First-principles data

Cs2NaGaI4 (P2/m) / HSE03 / theoretical bandgap 3.5 eV
Pb7S5Se2 (R-3m) / PBEsol / ΔEf -0.6 eV atom⁻¹
ScZrTi2As2 (I4mm), on the lattice of ScZrTi2Sb2 / r2SCAN (remark: without LO-TO splitting) / highest optical phonon frequency at Γ 265 cm^-1
Na2ZnSnCl6 (R3) / LDA / hole effective mass (harmonic mean over directions) 1.475 m0
ZrPd2In (P63/mmc) / r2SCAN+rVV10 / ΔEf -0.7 eV atom⁻¹
AlB2P2As (I-4m2) / PBEsol+D3(BJ)+SOC (remark: doubtful) / average electron effective mass 0.38 m0
Cu3AlNi2 (P3m1) / PET-OMat-S (machine-learned potential) / B0 145 GPa
LaHf2Al4 (I4/mmm) / PBEsol / D(E) averaged from about 0.2 eV below to about 0.2 eV above EF 0.931 states/eV per atom / C11 163.5 GPa / C12 67.34 GPa / C13 54.32 GPa / C33 122.6 GPa / C44 -12.97 GPa
Hf2B3C (Imm2), on the lattice of Y2B3C / r2SCAN / lowest ω_opt(Γ) (< 0 if imaginary) 64.07 cm^-1
La2PtCuZn4 (Amm2) / PET-MAD-S 1.6 (machine-learned potential) / average volume per atom 20 Å3/atom
wolframite-type MgMoO4 (P2/c), -2.4% biaxial strain in the (001) plane / PBEsol / average volume per atom 11 Å3/atom [experiment: unstrained MgMoO4 (C2/m): volume 13.23 Å³/atom (293 K, diffraction)]
V3PtN (Pm-3m) / HSE12s / lowest ω_opt(Γ) (< 0 if imaginary) 155.8 cm^-1
Ti3Rh2Ag (P4/mmm) / HSE06 (remark: doubtful: it includes the strain energy of another functional's geometry) / ΔEf -0.6 eV atom⁻¹
Ba2ScAsS3O3 (Fmm2) / r2SCAN (remark: doubtful) / hole effective mass (harmonic mean over directions) 0.734 m0
LaLiSTe (R-3m) / PBEsol / theoretical bandgap 2.1 eV
Sc4CS3 (Cmmm) / HSE06 / ΔEf -1.8 eV atom⁻¹